First-principles data

Task: estimate the PBEsol result for a sheet of ZrCl2.
Answer: calculated electronic band gap 1.0 eV

Q: What does SevenNet-l3i5+D3(BJ) (machine-learned potential) give for AlGa$_{2}$N$_{3}$ (space group Cmc2$_{1}$, No. 36)?
A: The ΔE$_{f}$ is -0.9 eV/atom.

Task: estimate the r²SCAN+D3(BJ) result for a sheet of BiSbSeTe2 (space group R3m) (2 layers) (remark: doubtful).
Answer: electron affinity χ 4.6 eV

Q: What does PBE give for a thin (001)-oriented layer of GdN (gadolinium mononitride) (approximately 10 Å thick, with Y on the outermost Gd sites)?
A: The work function Φ is 3.1 eV.

Task: estimate the PBE+D3(BJ) result for a sheet of gray As (space group R-3m) (3 layers).
Answer: calculated electronic band gap 0.0 eV
As measured, bulk As (amorphous) has a band gap of 1.18 eV (300 K).

Task: estimate the PBE result for the (110) surface of IrCuAl2 (space group Cmme) (6.5 Å film).
Answer: mean distance to the closest neighbouring atom 2.533 Å, slab thickness between the outermost nuclei 4.587 Å and separation of the closest pair of atoms 2.478 Å

Q: What does PBE+D3(BJ) give for a 2D form of BiSbSTe$_{2}$ (space group R3m, No. 160) (2L)?
A: The cleavage energy is 0.5 J/m^2.

Q: What does PBE give for In substituting for Sn (next to 3 Au and 3 Cu) in Au3CuSn4 (space group P-3m1) (1 in 16)?
A: The substitutional energy is 0.0 eV.

Q: What does HSE06 give for a 2D form of Pt$_{3}$Se$_{2}$S$_{4}$?
A: The electron affinity χ is 4.3 eV.

Q: What does PBEsol give for the (110) surface of CeS (space group Fm-3m) (9.9 Å film)?
A: The mean distance to the closest neighbouring atom is 2.760 Å, the slab thickness between the outermost nuclei is 8.060 Å and the separation of the closest pair of atoms is 2.699 Å.

Q: What does PET-OMAD-S (machine-learned potential) give for the (0001) surface of rhombohedral YOF (space group R-3m) (6.3 Å film)?
A: The surface energy per unit area is 1.1 J/m^2.

Q: What does HSE06@PBE give for the (110) face of InP (indium(III) phosphide) (4.2 Å slab)?
A: The calculated electronic band gap is 2.5 eV.
When bulk InP (cubic (-43m), F-43m) is measured, the band gap is 1.35 eV.

Q: What does PBEsol give for the (110) face of MnCoPtNi (space group Pmm2, No. 25) (6.4 Å slab)?
A: The work function Φ is 5.0 eV.

Q: What does r²SCAN+rVV10 give for ThRhAl (space group P-62m)?
A: The density of states within about 0.4 eV of the Fermi energy is 0.613 states/eV per atom.

Q: What does PBEsol give for the (010) face of InSn (space group Cmme, No. 67) (9.3 Å slab) (remark: doubtful: it includes the strain energy of another functional's geometry)?
A: The surface energy per unit area is 0.5 J/m^2.

Q: What does PBE give for ordered Zr$_{0.25}$Ti$_{0.75}$N (space group Cmmm, No. 65)?
A: The unit-cell edge length a is 6.139 Å, the length of lattice vector b is 8.691 Å and the cell length c is 3.076 Å.

Q: What does PBEsol give for a neutral Ge vacancy in GeSi2N4 (space group Imma) (28-atom cell)?
A: The mean outward relaxation of the nearest neighbours around the defect is 0.087 Å and the maximum host-atom displacement is 0.095 Å.

Q: What does BLYP give for the (110) surface of Lu2Si2O7 (space group C2/m) (10.7 Å film)?
A: The ionization potential is 6.2 eV.

Q: What does PBEsol give for the (010) surface of PtGe2 (space group Pnnm) (6.2 Å film)?
A: The density of states within about 0.2 eV of the Fermi energy is 0.533 states/eV per atom.

Q: What does vdW-DF-cx give for CoNi4Al5 (space group P4/m)?
A: The density of states within about 0.2 eV of the Fermi energy is 0.510 states/eV per atom and the largest local spin magnetic moment μ$_{spin}$ is 0.000 μ_B.

Q: What does r²SCAN give for the (10-10) surface of C14 HfAl2 (space group P63/mmc) (9.0 Å film)?
A: The mean distance to the closest neighbouring atom is 2.713 Å, the slab thickness between the outermost nuclei is 7.985 Å and the separation of the closest pair of atoms is 2.460 Å.

Task: estimate the PBE+D3(BJ) result for ordered Zr$_{0.5}$Ti$_{0.5}$Cl$_{4}$ (space group P2, No. 3).
Answer: average volume per atom 26 Å³ per atom

Q: What does r²SCAN+SOC give for Cs$_{2}$PtF$_{6}$ (caesium hexafluoroplatinate(IV)) (space group Fm-3m, No. 225)?
A: The average volume per atom is 21 Å³ per atom.

Q: What does LDA give for a neutral S vacancy (site 2 of 3) in Cu2SSe (space group P3m1) (36-atom cell, from the pure elements) (remark: doubtful: it includes the strain energy of another functional's geometry)?
A: The energy of formation is 2.1 eV.

Task: estimate the PBEsol result for Cd substituting for Al (site 1 of 2) in C14 ZrAl2 (space group P63/mmc) (1 in 24).
Answer: density of states within about 0.4 eV of the Fermi energy 0.414 states/eV per atom

Q: What does r²SCAN give for a neutral Al vacancy defect (site 1 of 8) in Ti$_{3}$MoAl$_{8}$ (space group Imm2, No. 44) (supercell size: 24 atoms)?
A: The density of states within about 0.4 eV of the Fermi energy is 0.478 states/eV per atom.

Q: What does MACE-MPA-0 (machine-learned potential) give for ZnTe (zinc telluride) (space group P6$_{4}$22, No. 181)?
A: The average volume per atom is 27 Å³ per atom.
When ZnTe (F-43m) is measured, the volume is 28.22 Å³/atom (diffraction).

Task: estimate the PBEsol result for Al2NP (space group P-4m2) (remark: doubtful: it includes the strain energy of another functional's geometry).
Answer: ΔE$_{f}$ -0.8 eV/atom

Q: What does PBE give for a neutral C vacancy defect (site 4 of 5) in ordered Sn$_{0.2}$Si$_{0.8}$C (space group P3m1, No. 156) (supercell size: 30 atoms)?
A: The mean outward relaxation of the nearest neighbours around the defect is -0.018 Å and the maximum host-atom displacement is 0.184 Å.

Task: estimate the PBE result for the (110) face of rutile zinc difluoride (10.0 Å slab) (remark: doubtful: it includes the strain energy of another functional's geometry).
Answer: surface energy per unit area 0.4 J/m^2

Task: estimate the PBEsol result for Si$_{4}$GeC$_{2}$Sn (space group P3m1, No. 156).
Answer: ΔE$_{f}$ 0.4 eV/atom

Task: estimate the LDA result for SO$_{3}$ (sulfuric anhydride) (space group R-3c, No. 167).
Answer: maximum phonon frequency at Γ (simulation cell) 753.5 cm^-1